{"formula": "monoclinic N₄Si₂Zr", "sg": "Pm, No. 6", "xc": "PBE", "computed min. direct gap [eV]": 2.245}
{"formula": "monoclinic Al₂Ga₄N₅Sb", "sg": "Pm, No. 6", "xc": "PBEsol", "crystal density [g/cm3]": 5.452, "average nearest-neighbour interatomic distance [angstrom]": 1.977, "length of lattice vector a [angstrom]": 5.908, "unit-cell edge length b [angstrom]": 3.236, "length of lattice vector c [angstrom]": 8.360, "cell angle beta (conventional cell) [degrees]": 90.57}
{"formula": "monoclinic Ca₂FeO₆Sb", "sg": "P2₁/m, No. 11", "case": "pressurized to 4.5 GPa", "xc": "HSE03", "remark": "not the ground state", "highest spin magnetic moment among all atomic sites [Bohr magnetons]": 4.227}
{"formula": "cubic VCoSi (vanadium cobalt silicide)", "sg": "F4̄3m, No. 216", "case": "+2% strain applied along the [001] axis", "xc": "PET-OMat-S+D3(BJ) (machine-learned potential)", "energy relative to the unstrained structure [meV atom⁻¹]": 3.757, "σ_uniaxial (tensile > 0) [GPa]": 4.779}
{"formula": "cubic ordered In₀.₇₅Ga₀.₂₅As", "sg": "P4̄3m, No. 215", "experimental value": "In0.75Ga0.25As (alloy, F-43m): band gap 0.57 eV (13 K, photoluminescence)", "xc": "HSEsol", "computed min. direct gap [eV]": 0.215}
{"formula": "I-AuBr", "sg": "I41/amd", "case": "-1.5% biaxial strain in the (001) plane", "xc": "optB88-vdW", "orientationally averaged effective hole mass (harmonic average) [m₀]": 0.483, "energy relative to the unstrained structure [meV atom⁻¹]": 0.950, "average in-plane stress (tensile positive) [GPa]": -0.356}
{"formula": "hexagonal Zn₄InScO₇ (zinc indium scandium oxide)", "sg": "P6₃/mmc, No. 194", "xc": "r2SCAN", "V/N [Å^3/atom]": 12.3}
{"formula": "hexagonal gallium nitride", "sg": "P6₃/mmc, No. 194", "experimental value": "GaN (wurtzite, P63mc): band gap 3.39 eV (298 K)", "xc": "rev-vdW-DF2", "computed bandgap energy [eV]": 1.32}
{"formula": "tetragonal indium monosulfide", "sg": "I4/mcm, No. 140", "experimental value": "InS (Pnnm): formation enthalpy -33 kcal/mol (298 K)", "xc": "PBEsol", "formation energy from the elements [eV/atom]": -0.45}
{"formula": "LaYRu4P4", "sg": "C2/m", "xc": "MACE-MPA-0 (machine-learned potential)", "V/N [Å^3/atom]": 16.5}
{"formula": "tetragonal silicon disulfide", "sg": "I4̄2d, No. 122", "case": "keeping the GeS₂ lattice", "xc": "PBEsol", "average nearest-neighbour interatomic distance [angstrom]": 2.158, "mean distance between the silicon site and the 4 closest atoms [angstrom]": 2.158}
{"formula": "tetragonal Cl₂F₄K₂Re", "sg": "P4/mmm, No. 123", "xc": "PBE", "V/N [Å^3/atom]": 22.4}
{"formula": "Sr3FeCoO6", "sg": "R-3c", "xc": "PBE+U", "V/N [Å^3/atom]": 13.1}
{"formula": "MgZnCl4", "sg": "C2/m", "case": "+3.6% biaxial strain in the (100) plane", "xc": "PBE+D3(BJ)", "V/N [Å^3/atom]": 22.7}
{"formula": "hexagonal Laves phase Fe₂Ti", "case": "+3% strain applied along the [112̄0] axis", "experimental value": "unstrained Fe2Ti (P63/mmc): volume 13.00 Å³/atom (diffraction)", "xc": "PBEsol", "V/N [Å^3/atom]": 12.0}
{"formula": "Ge2NBr", "case": "sheet, on the lattice of Ge2NI", "xc": "HSE06@PBE", "valence band maximum below the vacuum level [eV]": 5.77}
{"formula": "rhombohedral ScBi₂FeO₆ (scandium bismuth iron oxide)", "sg": "R3, No. 146", "case": "(0001) biaxial strain, ε = +2.25%", "xc": "PBEsol", "remark": "not the ground state", "εzz (z normal to the (0001) plane) [%]": -1.664}
{"formula": "tetragonal Pb₂TiTaO₆ (lead titanium tantalum oxide)", "sg": "P4/mmm, No. 123", "case": "+0.5% strain applied along the [100] axis", "xc": "PBEsol", "remark": "doubtful", "highest spin magnetic moment among all atomic sites [Bohr magnetons]": 0.345}
{"formula": "rutile hafnia", "sg": "P4₂/mnm, No. 136", "case": "(001) biaxial strain, ε = +1.5%", "experimental value": "unstrained HfO2 (P21/c): volume 11.53 Å³/atom (diffraction)", "xc": "PBE", "V/N [Å^3/atom]": 13.1}
{"formula": "TiZrO4", "sg": "Cmmm", "xc": "PW91", "ΔE (vs. R3̄m phase) [meV atom⁻¹]": -103.1}
{"formula": "cubic Li₃SrAlTe₄ (lithium strontium aluminum telluride)", "sg": "P4̄3m, No. 215", "xc": "PBE", "computed bandgap energy [eV]": 1.43}
{"formula": "monoclinic intermetallic Ag₅CuSn₂", "sg": "Pm, No. 6", "case": "+2.4% (001) biaxial strain, out-of-plane dimension fixed", "xc": "r2SCAN", "electronic density of states near the Fermi level (within about 0.2 eV) [states/eV per atom]": 0.281, "energy relative to the unstrained structure [meV atom⁻¹]": 12.17, "average in-plane stress (tensile positive) [GPa]": 4.193}
{"formula": "ScInN2", "sg": "P4/mmm", "xc": "PET-OMat-S (machine-learned potential)", "elastic modulus C44 [GPa]": 120.8}
{"formula": "cubic ordered Al₀.₇₅In₀.₂₅N", "sg": "P4̄3m, No. 215", "xc": "PBE", "crystal density [g/cm3]": 4.416, "average nearest-neighbour interatomic distance [angstrom]": 1.953, "length of lattice vector a [angstrom]": 4.558, "mean distance between the nitrogen site and the 4 closest atoms [angstrom]": 1.978}
{"formula": "K6CSe", "sg": "R-3m", "xc": "rSCAN", "remark": "doubtful: it includes the strain energy of another functional's geometry", "formation energy from the elements [eV/atom]": 0.18}
{"formula": "MgO", "sg": "Fm-3m", "case": "-0.8% biaxial strain in the (001) plane", "xc": "PET-MAD-S 1.6 (machine-learned potential)", "energy relative to the unstrained structure [meV atom⁻¹]": 1.349, "average in-plane stress (tensile positive) [GPa]": -2.950}
{"formula": "B1 lithium chloride", "case": "pressurized to 12 GPa", "experimental value": "LiCl (cubic, Fm-3m) at ambient pressure: melting point 887 K", "xc": "r2SCAN", "orientationally averaged effective hole mass (harmonic average) [m₀]": 1.079, "melting temperature [K]": 2061}
{"formula": "tetragonal Pb₂HfSnO₆ (lead hafnium tin oxide)", "sg": "P4/mmm, No. 123", "xc": "PBEsol", "computed min. direct gap [eV]": 2.438}
{"formula": "monoclinic GeO₈Si₂Zr", "sg": "P2/m, No. 10", "xc": "PBEsol", "orientationally averaged effective hole mass (harmonic average) [m₀]": 1.520}
{"formula": "cubic intermetallic LaPb₃", "sg": "Pm3̄m, No. 221", "xc": "SCAN", "remark": "doubtful", "mean Fermi speed [10⁵ m/s]": 5.622}
{"formula": "hexagonal ReS₂Se₂W", "sg": "P6̄m2, No. 187", "xc": "PBE+D3(BJ)", "V/N [Å^3/atom]": 18.2}
{"formula": "orthorhombic ordered Hf₂.₅Zr₂.₅Pt₃", "sg": "Amm2, No. 38", "case": "(001) biaxial strain, ε = +1.5%", "xc": "r2SCAN", "length of lattice vector a [angstrom]": 5.414, "unit-cell edge length b [angstrom]": 14.46, "length of lattice vector c [angstrom]": 8.088, "crystal density [g/cm3]": 13.21, "average nearest-neighbour interatomic distance [angstrom]": 2.769, "minimum distance from Zr to its nearest neighbors [angstrom]": 2.705}